Simulation summary

| crystal | space group | case | method | net magnetic moment μ [μB per atom] | experiment |
|---|---|---|---|---|---|
| RuNi | P4/mmm | on the lattice of RuIr | PW91 | 0.00 | - |
| CoNiSi | F4̄3m | on the lattice of PtNiSi | r2SCAN meta-GGA | 0.72 | - |
| FeCoPdNi | Pmmm | - | DFT (PBE) | 1.38 | Fe0.25Co0.25Ni0.25Pd0.25 (alloy, Fm-3m): saturation moment per atom 1.478 μB (magnetization isotherm at 50 K) |
| Sr2Fe2OS2F2 | I4/mmm | spins alternating (101) planes | LAK | 0.00 | - |
| KTiPI | R3m | - | DFT (PBE) | 0.25 | - |
| K₂Bi₂Fe₂O₇ | P3̄m1 | - | r2SCAN meta-GGA | 0.00 | - |
| ScVBr₆ | P3̄1m | +2% uniaxial strain along [1-100], other dimensions held | HSE06 hybrid DFT | 0.25 | - |
| L10 NiFe | P4/mmm | +0.75% uniaxial strain along [001] | WC | 1.62 | unstrained Fe0.5Ni0.5 (alloy, Fm-3m): saturation moment per atom 1.56 μB (single crystal, 300 K, disordered, volume magnetization) |
| half-Heusler NiMnSb | F-43m | +2.4% uniaxial strain along [001], other dimensions held | TPSS | 1.33 | unstrained NiMnSb (C1b, F-43m): saturation moment per atom 1.34 μB |
| NbVO₄ | I4₁md | on the lattice of TiVO4 | revPBE | 0.33 | - |
| Cs2MnF4 | I4/mmm | at 2 GPa | DFT (PBEsol) | 0.71 | - |
| Sr₂VNbO₆ | P4/mmm | - | DFT (PBEsol) | 0.16 | - |